Calculated properties

Mg2SeTe in R-3m, (11-20) surface, 12.1 Å film
functional: HSE06
calculated bandgap energy: 1.6 eV

Sr3Ga4 intermetallic in Immm, no. 71, (100) facet, 4.3 Å thick
functional: HSE06
calculated bandgap energy: 0.0 eV

Li2O in P42/mnm, (001) surface, 18.4 Å film
functional: HSE06
calculated bandgap energy: 4.5 eV
measured: bulk Li2O (Fm-3m): optical gap 6.6 eV (optical absorption)

IrIn2 intermetallic in I4/mcm, no. 140, (101) facet, 6.4 Å thick
functional: HSE06
calculated bandgap energy: 0.0 eV

HfTaTe in P4/nmm
functional: HSE06+D3(BJ)
calculated bandgap energy: 0.0 eV

SnPbTi2O6 in I4mm
functional: HSE06
calculated bandgap energy: 2.4 eV

LuAu3 intermetallic in Pmmn, no. 59
functional: WC
calculated bandgap energy: 0.0 eV

Ti2Si in P63/mmc, (11-20) surface, 8.8 Å film
functional: HISS
calculated bandgap energy: 0.0 eV

Sr2Ir intermetallic in Fm-3m, no. 225
functional: HSE06
calculated bandgap energy: 0.0 eV

nickel boride NiB4 in R-3m, no. 166
functional: r2SCAN
calculated bandgap energy: 0.0 eV

barium copper selenide BaCuSe2 in P4/nmm, no. 129
functional: HSE12s
calculated bandgap energy: 0.0 eV

CaSb2F12 in C2
functional: HSE06+D3(BJ)
calculated bandgap energy: 7.3 eV

hcp Er(0001) surface, 8.6 Å thick
functional: PBEsol
calculated bandgap energy: 0.0 eV
measured: bulk Er (P63/mmc): band gap 0 eV (a metal, no gap)

Al2 Ga2 Mg1 O8 Zn1 in Imm2, no. 44
functional: evGW0@r2SCAN
calculated bandgap energy: 6.3 eV

thallium bismuth telluride Tl5BiTe4, (110)-oriented slab, approximately 9 Å thick, indexed in the ordered unit cell, with Rb on the outermost Tl sites
functional: HSE06
calculated bandgap energy: 1.4 eV

lithium lanthanum germanide LiLaGe2 in Pnma, no. 62, (001) facet, 10.8 Å thick
functional: r2SCAN+SOC
calculated bandgap energy: 0.0 eV

Zr2PbC MAX phase(11-20) surface, 8.4 Å thick
functional: HSE06
calculated bandgap energy: 0.0 eV

PdPtCu2 intermetallic in P4/mmm, no. 123
functional: HSE06
calculated bandgap energy: 0.0 eV

barium titanium oxide BaTiO3 in C2/c, no. 15, (010) facet, 10.8 Å thick
functional: HSE06
calculated bandgap energy: 5.1 eV
measured: bulk BaTiO3 (tetragonal, P4mm): band gap 3.2 eV (approximate)

barium molybdenum fluoride BaMoF6, (11-20)-oriented slab, approximately 11 Å thick, indexed in the ordered unit cell, with H on the outermost F sites
functional: HISS
calculated bandgap energy: 2.3 eV

Fe4Pt2Pd3 intermetallic in C2/m, no. 12, (100) facet, 8.0 Å thick
functional: HSE12s
calculated bandgap energy: 0.0 eV

molybdenum silver sulfide MoAg3S4 in Fmm2, no. 42
functional: HSE06
calculated bandgap energy: 0.0 eV

PdAuAg intermetallic, (100)-oriented slab, approximately 9 Å thick, indexed in the ordered unit cell, with Cd on the outermost Ag sites
functional: TASK
calculated bandgap energy: 0.0 eV

Zr2Fe3Si in P63/mmc, (10-10) surface, 8.5 Å film
functional: PBEsol+DMFT
calculated bandgap energy: 0.0 eV